First-principles data

When Fe2ScIn3S8 (space group R-3m) (+1.5% biaxial strain in the (0001) plane) is calculated with RPBE, the calculated E_g is 0.00 eV. When SiO2 (space group P6222) (+1% uniaxial strain along [0001]) is calculated with r2SCAN, the mean transverse normal strain is -0.414 %. We ran PBE on δ-WN (space group P-6m2) (-0.8% uniaxial strain along [1-100]) (remark: without LO-TO splitting) and found that its highest optical phonon frequency at Γ is 459 cm-1. When Hg2SSe (space group No. 8) is calculated with PBE+D3 (remark: doubtful: it includes the strain energy of another functional's geometry), the energy per atom referenced to the Cm atomic arrangement is 3.576 meV atom⁻¹. When HgCs2Se (space group No. 123) (P4/mmm atomic arrangement with 67% mixed pairs) is calculated with PBE, the calculated E_g is 0.00 eV. When MoWN2 (space group No. 25) (-0.75% strain applied along the [010] axis) is calculated with PBEsol, the volume is 10.0 Å³/atom. When TiHfSr2O6 (space group No. 123) (at 15 gigapascals) is calculated with PET-OMat-S (machine-learned potential), the volume is 12.2 Å³/atom. We ran PBEsol on ZrCo2Si2 (space group No. 139) (+3% strain applied along the [001] axis) and found that its mean transverse normal strain is -0.770 %. When AgCuCl2 (space group No. 115) is calculated with PBE+D4 (remark: without LO-TO splitting), the highest optical phonon frequency at Γ is 235 cm-1. When Ba2ZrFeO6 (space group Fm-3m) is calculated with PBE, the density is 6.250 g/cm³. We ran LDA+SOC on rock-salt germanium(II) sulfide and found that its volume is 18.7 Å³/atom. When GeS (Pnma) is measured, the volume is 20.54 Å³/atom (diffraction). We ran PBE on LaCuOSe (lanthanum copper oxyselenide) (space group No. 129) (-2% biaxial strain parallel to (001)) and found that its min. optical phonon freq. at Γ (imag. as negative) is 65.15 cm-1, its average electronic part of the relative permittivity is 8.069 and its n_avg (long-wavelength limit, mean over directions) is 2.841. When InSc4N5 (space group No. 166) (+1.5% biaxial strain parallel to (10-10)) is calculated with PBE (remark: doubtful: the result may have an error that comes from the set-up or the analysis), the electron effective mass m* is 0.37 m_e. When Hf2TiMoSi4 (space group Pmmm) (at 12 GPa) is calculated with RPBE, the electronic DOS in a window of about ±0.2 eV centered on the Fermi energy is 0.581 states/eV per atom. We ran PBE on ZrSiO4 (zirconium orthosilicate) (space group No. 65) (remark: doubtful: it includes the strain energy of another functional's geometry) and found that its E_f is -2.82 eV/atom. Experiment gives ZrSiO4 (zircon, I41/amd) a formation enthalpy of -2023.8 kJ/mol (298 K). When V2TiHfSi4 (space group No. 6) is calculated with PBE, the calculated E_g is 0.00 eV. We ran PBE on Fe6LuGe6 (space group No. 191) and found that its maximum local spin moment is 1.880 Bohr magnetons. Measurements on Fe6LuGe6 (P6/mmm) find an ordered moment of 1.45 μB (powder, for Fe, 295 K, neutron diffraction). We ran PET-OMat-S (machine-learned potential) on Ru2GeSi (space group No. 123) and found that its volume is 13.3 Å³/atom. When Sc5AlIn2N8 (space group P2) (-2.25% biaxial strain in the (001) plane, other dimensions held) is calculated with PBE, the calculated E_g is 1.26 eV. We ran PBE on In2AsSb (space group No. 21) and found that its electronic DOS in a window of about ±0.2 eV centered on the Fermi energy is 0.416 states/eV per atom and its mean Fermi velocity ⟨v_F⟩ is 9.609 10⁵ m/s. We ran PET-OMat-S (machine-learned potential) on GeSSe (space group Imma) and found that its min. optical phonon freq. at Γ (imag. as negative) is 64.81 cm-1. When L10 ZnPt is calculated with PBEsol, the calculated E_g is 0.00 eV. We ran Stillinger-Weber (force field) on Hg5S4Se (space group No. 8) and found that its min. optical phonon freq. at Γ (imag. as negative) is 53.09 cm-1. When Mo3WS8 (space group No. 25) (+2% biaxial strain parallel to (010)) is calculated with rev-vdW-DF2, the calculated lowest direct bandgap is 1.238 eV. We ran PBEsol on NbTaMgO6 (space group No. 113) and found that its min. optical phonon freq. at Γ (imag. as negative) is -51.71 cm-1. When Pt4SiGe3 (space group No. 6) (+1% biaxial strain parallel to (001)) is calculated with r2SCAN, the unit-cell edge length a is 5.804 Å, the unit-cell edge length b is 3.712 Å, the unit-cell parameter c is 6.040 Å, the density is 13.10 g/cm³, the average nearest-neighbor distance is 2.465 Å and the shortest Pt–X distance (X in the first shell) is 2.395 Å. When Ga4PAs2Sb (space group No. 38) (+1% strain applied along the [010] axis) is calculated with PBE, the unit-cell edge length a is 4.106 Å, the unit-cell edge length b is 8.311 Å, the unit-cell parameter c is 11.57 Å, the density is 4.891 g/cm³, the average nearest-neighbor distance is 2.470 Å and the shortest Sb–X distance (X in the first shell) is 2.591 Å. When Pt2Co21B6 (space group Fm-3m) is calculated with MACE-MPA-0 (machine-learned potential), the polycrystalline longitudinal sound velocity is 6.183 km/s, the polycrystalline transverse sound velocity is 3.102 km/s and the θ_D^el is 479.5 K. When rutile chromium(IV) oxide (space group No. 136) (initial structure: rutile) is calculated with PBEsol, the unit-cell edge length a is 4.397 Å, the unit-cell parameter c is 2.890 Å, the density is 4.993 g/cm³, the average nearest-neighbor distance is 1.886 Å and the closest interatomic contact involving chromium is 1.886 Å. In experiments on it, a = 4.421 Å (rutile) and the density is 4.8 g/cm³ (powder). We ran EAM (force field) on Pb4AuPd (space group No. 97) (-1.2% biaxial strain parallel to (001)) (remark: doubtful: it relaxed to a cell whose proportions differ from the given one's by over 8%) and found that its E_strain is 1.353 meV atom⁻¹ and its half-trace of the in-plane stress tensor (compression negative) is -0.700 GPa. When Ti2ZrHfO8 (space group No. 21) (+3% strain applied along the [010] axis) is calculated with r2SCAN, the d_max from Hf to its first coordination shell is 2.176 Å and the mean transverse normal strain is -0.930 %. When Pb4Tl2Co3Ba (space group No. 63) is calculated with PBE, the volume is 24.5 Å³/atom.